tetragonal Pt3W in No. 139; EAM (force field); cell volume per atom 15.9 Å^3/atom
V2CGe in P63/mmc; MACE-MPA-0 (machine-learned potential); enthalpy of formation -0.52 eV per atom
cubic bismuth antimonide (BiSb) in No. 216; r2SCAN+rVV10 (remark: doubtful: it includes the strain energy of another functional's geometry); relative energy vs. the P21/m polymorph 325.4 meV per atom
CaH12O6I2 in P321; LAK; effective mass of electrons 0.37 mₑ
tetragonal ordered Hf0.5Ti0.5O2 in No. 115, on the lattice of HfSnO4; revPBE (remark: doubtful); effective mass of electrons 1.22 mₑ
hexagonal Hf5N6Zr in No. 187; AM05; DOS within ~0.4 eV of EF 0.241 states/eV per atom
SiO2 in P6222, at 5 GPa; PBE; effective mass of electrons 0.52 mₑ; vs measured: SiO2 (amorphous): electron mass 0.5 m_e (film, tunnelling effective mass, thermally grown thin oxide, Fowler-Nordheim tunnelling)
clinopyroxene magnesium metagermanate, at 4.5 GPa; TPSS; effective mass of electrons 0.34 mₑ
orthorhombic C2CoY in No. 38; PBE; enthalpy of formation -0.42 eV per atom
NaBiS2 in R-3m, -1% biaxial strain in the (0001) plane; PBE; (0001) out-of-plane strain 0.805 %
rocksalt potassium hydride; PBEsol (remark: without LO-TO splitting); highest-frequency Γ mode without LO–TO splitting 482 cm-1
monoclinic AlAs3Ga3P in No. 8; r2SCAN; unit-cell parameter a 13.17 Å; cell length b 3.973 Å; c-axis length 6.874 Å; mass density 4.614 g cm⁻³; ⟨dNN⟩ 2.409 Å; angle between the a and c axes of the conventional cell 100.1 degrees
trigonal MgO3Zn2 in No. 156, +2.25% biaxial strain in the (0001) plane; rigid-ion Morse (force field); cell volume per atom 11.8 Å^3/atom
orthorhombic Al3O9Sc2Y in No. 65, at 4 GPa; PBE; maximum first-shell Al–neighbour separation r_max 1.852 Å; relative volume change -2.112 %
tetragonal GePt2SiTi2 in No. 115, -3.6% uniaxial strain along [100]; PBEsol (remark: without LO-TO splitting); highest-frequency Γ mode without LO–TO splitting 341 cm-1
monoclinic Mo2S7SeW2 in No. 6, -1.6% biaxial strain in the (001) plane; HSE06@PBE; calculated minimum direct energy gap 1.815 eV
monoclinic S4SnTa in No. 10, on the lattice of TaPtS4; PBE+D3(BJ); DOS within ~0.2 eV of EF 0.382 states/eV per atom
orthorhombic ordered WS0.5Se1.5 in No. 31; LDA; calculated energy band gap 0.78 eV
tetragonal NbNiSi in No. 93; r2SCAN (remark: doubtful: it includes the strain energy of another functional's geometry); ΔE relative to the F-43m configuration 329.2 meV per atom
tetragonal AlLa2O6Ru in No. 87, +1.5% biaxial strain in the (001) plane; MACE-MPA-0 (machine-learned potential); cell volume per atom 12.2 Å^3/atom
trigonal Al4As5Ga2P in No. 156, +2.4% shear strain between [0001] and [1-100]; HSE06@PBE; calculated minimum direct energy gap 1.793 eV
monoclinic ordered NiGe0.125Si0.875 in No. 6, +3% uniaxial strain along [100]; GFN1-xTB (tight binding) (remark: doubtful: it relaxed to a cell whose proportions differ from the given one's by over 8%); strain-induced change in total energy 1.921 meV per atom; uniaxial stress (+ tensile, − compressive) 1.963 GPa
rutile vanadium dioxide in No. 136; PBE; DOS within ~0.2 eV of EF 0.512 states/eV per atom; spin polarization around the Fermi energy 96.41 %
cubic gallium arsenide; LDA; cell volume per atom 22.0 Å^3/atom; vs measured: volume 22.59 Å³/atom (diffraction)
orthorhombic O8Ti3V in No. 71; revTPSS (remark: doubtful); DOS within ~0.4 eV of EF 0.252 states/eV per atom; spin polarization around the Fermi energy 94.00 %
TaSe2, sheet, +1.2% biaxial strain in its plane; PBE+SOC; DOS within ~0.2 eV of EF 0.754 states/eV per atom
trigonal Pt3SSe7Ti in No. 156; r2SCAN+D3(BJ)-ATM; DOS within ~0.4 eV of EF 0.240 states/eV per atom; spin polarization around the Fermi energy 19.98 %; maximum local spin moment 0.155 μB
monoclinic B8FeMn in No. 10, +2.25% shear strain between [100] and [010]; MACE-MPA-0 (machine-learned potential); strain-induced change in total energy 2.301 meV per atom; shearing stress 4.588 GPa
Cr3Si-type GeV3, on the lattice of V3Si; PBEsol; magnetic moment 0.00 Bohr magnetons per atom
SrCaTi2O6 in I-42m, -1.5% biaxial strain in the (001) plane; optB88-vdW; strain-induced change in total energy 5.400 meV per atom; average in-plane normal stress (+ tensile, − compressive) -4.836 GPa
orthorhombic AsGa4P2Sb in No. 38, +1.5% uniaxial strain along [100]; GFN1-xTB (tight binding); cell volume per atom 24.5 Å^3/atom
Bi2GeSTe3, two-dimensional crystal, +4.5% uniaxial strain in its plane, at right angles to a shortest lattice vector; PBE; strain-induced change in total energy 10.10 meV per atom; 2D uniaxial stress σ (positive in tension) 3.075 N/m